Computed values

| formula | symmetry | system | experiment | functional | remark | result |
|---|---|---|---|---|---|---|
| Ga6P3As2Sb | Pmm2, no. 25 | - | - | PBEsol | doubtful | static permittivity 15 |
| intermetallic TiNb2Ga | P4/mmm, no. 123 | - | - | PBEsol | - | density of states within about 0.2 eV of the Fermi level 0.963 states/eV per atom; Drude plasma energy (mean over directions) 4.790 eV; Drude plasma energy (in the basal plane) 5.266 eV; Drude plasma energy (along c) 3.656 eV; resistivity times mean free path, ρλ (mean over directions) 8.775 10⁻¹⁶ Ω m²; resistivity times mean free path, ρλ (in the basal plane) 7.497 10⁻¹⁶ Ω m² |
| cesium rubidium palladium telluride CsRb3Pd2Te4 | C2, no. 5 | - | - | PET-OMat-S (machine-learned potential) | - | bulk modulus 21 GPa |
| cadmium zinc tin arsenide CdZnSn2As4 | I-4, no. 82 | under an applied pressure of 6 GPa | - | MACE-MPA-0 (machine-learned potential) | without LO-TO splitting | top optical phonon 256 cm⁻¹ |
| HgCd3STe3 | R3m, no. 160 | - | - | PET-OMat-S (machine-learned potential) | without LO-TO splitting | top optical phonon 248 cm⁻¹ |
| scandium zinc silicide Sc3Zn4Si2 | P-62m, no. 189 | - | - | PBEsol | - | energy of formation -0.6 eV per atom |
| gallium aluminum nitride GaAl2N3 | Cc, no. 9 | - | GaAl2N3 (alloy, P63mc): band gap 4.87 eV (film, optical transmittance and reflectance) | HSE06 | - | calculated band gap 4.6 eV |
| Mg2SSe | I-42d, no. 122 | (001) plane strained biaxially by -1% | - | r2SCAN | - | lowest optical phonon at the zone centre (negative if imaginary) 95.02 cm⁻¹; mean lattice thermal conductivity at 300 K 14.17 W/(m K); lattice thermal conductivity across the c axis at 300 K 14.04 W/(m K); lattice thermal conductivity along the c axis at 300 K 14.44 W/(m K); mean lattice thermal conductivity at 300 K with a single isotope of each element 14.92 W/(m K) |
| GeTe2 (germanium ditelluride) | P41212, no. 92 | - | - | HSE06 | - | calculated smallest direct gap 1.670 eV |
| KRb3Cl4F4 | Amm2, no. 38 | - | - | r2SCAN | - | volume 24 Å³ per atom |
| intermetallic BaZnGa2Al | I-4m2, no. 119 | uniaxial strain ∥ [001]: -1% | - | r2SCAN | without LO-TO splitting | top optical phonon 256 cm⁻¹ |
| Au2ZnGeS4 | I-42m, no. 121 | - | - | vdW-DF-cx | - | volume 22 Å³ per atom |